DFT results

PBEsol gives copper germanium selenide (Fdd2) (pressure: 6 GPa) an a-axis length of 7.653 Å, a cell parameter along the b axis of 23.03 Å, a length of lattice vector c of 10.79 Å, a crystal density of 6.101 g cm⁻³, an average distance from each atom to its closest neighbor of 2.323 Å and a shortest Se–neighbor distance in the first coordination shell of 2.307 Å. When Cu2GeSe3 (tetragonal) at ambient pressure is measured, the density is 5.57 g/cm³ (directly measured).
r2SCAN gives GeSi3C3 (R3m) an a-axis length of 3.024 Å, a length of lattice vector c of 64.89 Å, a crystal density of 3.739 g cm⁻³, an average distance from each atom to its closest neighbor of 1.922 Å, a shortest Ge–neighbor distance in the first coordination shell of 1.916 Å and a d_max from Ge to its first coordination shell of 3.024 Å.
r2SCAN predicts that tin monosulfide (P63/mmc) has an a-axis length of 3.973 Å, a length of lattice vector c of 7.284 Å, a crystal density of 5.028 g cm⁻³ and an average distance from each atom to its closest neighbor of 2.929 Å. Measurements on SnS (orthorhombic, Pnma) find a density of 5.22 g/cm³ (298 K).
HSE06 gives RaAs2O6 (P-31m) an a-axis length of 4.904 Å, a length of lattice vector c of 6.029 Å, a crystal density of 6.239 g cm⁻³, an average distance from each atom to its closest neighbor of 1.939 Å, a shortest Ra–neighbor distance in the first coordination shell of 2.747 Å and a d_max from Ra to its first coordination shell of 2.747 Å.
r2SCAN gives Ru2Ni3Al3Si2 (Amm2) (+3% isotropic strain within the (001) plane) an a-axis length of 3.010 Å, a cell parameter along the b axis of 4.162 Å, a length of lattice vector c of 19.83 Å, a crystal density of 6.890 g cm⁻³, an average distance from each atom to its closest neighbor of 2.443 Å and a shortest Al–neighbor distance in the first coordination shell of 2.478 Å.
r2SCAN gives PdPtSi (P4/nmm) an a-axis length of 3.950 Å, a length of lattice vector c of 5.934 Å, a crystal density of 11.82 g cm⁻³ and an average distance from each atom to its closest neighbor of 2.467 Å.
r2SCAN gives Ag3Cu4 (I4/mmm) (-3% isotropic strain within the (001) plane) an a-axis length of 2.794 Å, a length of lattice vector c of 25.00 Å, a crystal density of 9.832 g cm⁻³, an average distance from each atom to its closest neighbor of 2.588 Å, a shortest Ag–neighbor distance in the first coordination shell of 2.706 Å and a d_max from Ag to its first coordination shell of 3.345 Å.
HSE06 predicts that ordered In0.4Al0.2Ga0.4P0.8As0.2 (Cm) (ε_[100] = +1.2%, uniaxial) has an a-axis length of 21.06 Å, a cell parameter along the b axis of 4.005 Å, a length of lattice vector c of 5.666 Å, a crystal density of 4.300 g cm⁻³, an average distance from each atom to its closest neighbor of 2.419 Å and a shortest In–neighbor distance in the first coordination shell of 2.529 Å.
HSE06+D3 gives TlGaSSe (P63mc) (ε_[11-20] = +2.4%, uniaxial) an a-axis length of 3.827 Å, a length of lattice vector c of 16.44 Å, a crystal density of 6.043 g cm⁻³, an average distance from each atom to its closest neighbor of 2.512 Å, a shortest Ga–neighbor distance in the first coordination shell of 2.387 Å and a d_max from Ga to its first coordination shell of 2.620 Å.
HSE06+D3 predicts that ordered InTe0.5Se0.25S0.25 (R3m) has an a-axis length of 4.143 Å, a length of lattice vector c of 51.94 Å, a crystal density of 5.327 g cm⁻³, an average distance from each atom to its closest neighbor of 2.711 Å, a shortest In–neighbor distance in the first coordination shell of 2.587 Å and a d_max from In to its first coordination shell of 2.802 Å.
r2SCAN predicts that Co2C (Pnnm) has an a-axis length of 4.323 Å, a cell parameter along the b axis of 4.327 Å, a length of lattice vector c of 2.860 Å, a crystal density of 8.064 g cm⁻³, an average distance from each atom to its closest neighbor of 1.886 Å and a shortest Co–neighbor distance in the first coordination shell of 1.886 Å. As measured, it has a = 4.371, b = 4.447, c = 2.897 Å (diffraction, on the paper's own axes) and a density of 7.76 g/cm³.
PBEsol predicts that MnAl2Ge (Cmcm) (NSP calculation) has an a-axis length of 3.833 Å, a cell parameter along the b axis of 7.589 Å, a length of lattice vector c of 7.872 Å, a crystal density of 5.265 g cm⁻³ and an average distance from each atom to its closest neighbor of 2.474 Å.